Simulation summary

Crystal & Symmetry & System & observed & Theory & Result \\
\hline
BInNSb & No. 156 & - & - & PET-OMat-S (machine-learned potential) & lowest zone-centre optic mode frequency (negative when imaginary) 67.87 cm⁻¹ \\
BGa3N8Sb4 & No. 6 & - & - & PET-OMat-S (machine-learned potential) & lowest zone-centre optic mode frequency (negative when imaginary) -343.1 cm⁻¹ \\
HfWSiGe & Pmmm & - & - & PET-OMAD-S (machine-learned potential) & lowest zone-centre optic mode frequency (negative when imaginary) -101.0 cm⁻¹ \\
Bi2Te3 & R-3m & - & - & MACE-MPA-0+D3(BJ) (machine-learned potential) & lowest zone-centre optic mode frequency (negative when imaginary) 43.04 cm⁻¹ \\
Al3AsNP & No. 156 & - & - & PET-OMAD-S (machine-learned potential) & lowest zone-centre optic mode frequency (negative when imaginary) 67.76 cm⁻¹ \\
WMoO6 & P21 & +2.4% biaxial strain in the (001) plane, other dimensions held & - & DFT (PBEsol) & lowest zone-centre optic mode frequency (negative when imaginary) 69.61 cm⁻¹ \\
WO2 & P63/mmc & - & - & PBE+D3(BJ) & lowest zone-centre optic mode frequency (negative when imaginary) 21.39 cm⁻¹ \\
TiTaSi2 & P-6m2 & - & - & PET-OMAD-S (machine-learned potential) & lowest zone-centre optic mode frequency (negative when imaginary) 144.3 cm⁻¹ \\
zinc-blende GaN & No. 216 & +1.6% [001] uniaxial strain & - & GFN1-xTB (tight binding) & lowest zone-centre optic mode frequency (negative when imaginary) 405.2 cm⁻¹ \\
OPb & No. 129 & using the SnO cell parameters & - & PBE+D3(BJ) & lowest zone-centre optic mode frequency (negative when imaginary) 94.47 cm⁻¹ \\
cinnabar (HgS) & P3221 & -3% biaxial strain in the (0001) plane, other dimensions held & - & revPBE+D3(BJ) & lowest zone-centre optic mode frequency (negative when imaginary) 38.17 cm⁻¹ \\
chalcopyrite MgP2Si & No. 122 & - & electronic permittivity 7.622 (single crystal, along c, ellipsometry) & DFT (PBE) & lowest zone-centre optic mode frequency (negative when imaginary) 122.3 cm⁻¹; mean high-frequency relative permittivity 8.591; static refractive index n(0) averaged over directions 2.931 \\
TiSiC2 & P-4m2 & - & - & DFT (PBE) & lowest zone-centre optic mode frequency (negative when imaginary) 260.3 cm⁻¹ \\
ordered AlAs0.25Sb0.75 & No. 160 & ε_biax = +3% in the (0001) plane, all other strains zero & - & PET-OMat-S+D3(BJ) (machine-learned potential) & lowest zone-centre optic mode frequency (negative when imaginary) 42.33 cm⁻¹ \\
HgMg2SeTe2 & No. 119 & using the Cd2HgSeTe2 cell parameters & - & PET-OMAD-S (machine-learned potential) & lowest zone-centre optic mode frequency (negative when imaginary) 22.83 cm⁻¹ \\
La2Si2O7 & Fd-3m & -0.8% uniaxial strain along [001] & - & DFT (PBE) & lowest zone-centre optic mode frequency (negative when imaginary) 41.25 cm⁻¹ \\
anatase-type O2Sn & - & [001] axis strained by +3%, remaining dimensions unchanged & unstrained O2Sn (rutile, P42/mnm): electronic permittivity 3.9 & DFT-LDA & lowest zone-centre optic mode frequency (negative when imaginary) 145.6 cm⁻¹; mean high-frequency relative permittivity 4.238 \\
MoPb2 & No. 180 & - & - & r2SCAN meta-GGA & lowest zone-centre optic mode frequency (negative when imaginary) 46.41 cm⁻¹ \\
Hf2Ti3VN6 & Cm & - & - & PET-OMAD-S (machine-learned potential) & lowest zone-centre optic mode frequency (negative when imaginary) 123.4 cm⁻¹ \\
VAl & P-6m2 & +3% biaxial strain in the (0001) plane & - & PET-OMat-S (machine-learned potential) & lowest zone-centre optic mode frequency (negative when imaginary) 191.4 cm⁻¹ \\
BKMgO3 & No. 194 & - & - & r2SCAN+rVV10 & lowest zone-centre optic mode frequency (negative when imaginary) 139.2 cm⁻¹ \\
ClH2LiO & No. 63 & ε_biax = +1.5% in the (100) plane, all other strains zero & - & DFT (PBE) & lowest zone-centre optic mode frequency (negative when imaginary) 83.20 cm⁻¹ \\
AsBiSTe2 & No. 160 & using the BiSbSTe2 cell parameters & - & PBE+D3(BJ) & lowest zone-centre optic mode frequency (negative when imaginary) 28.87 cm⁻¹ \\
hcp Ag & No. 194 & ε_biax = -3% in the (0001) plane, all other strains zero & - & PET-OMat-S (machine-learned potential) & lowest zone-centre optic mode frequency (negative when imaginary) 63.60 cm⁻¹ \\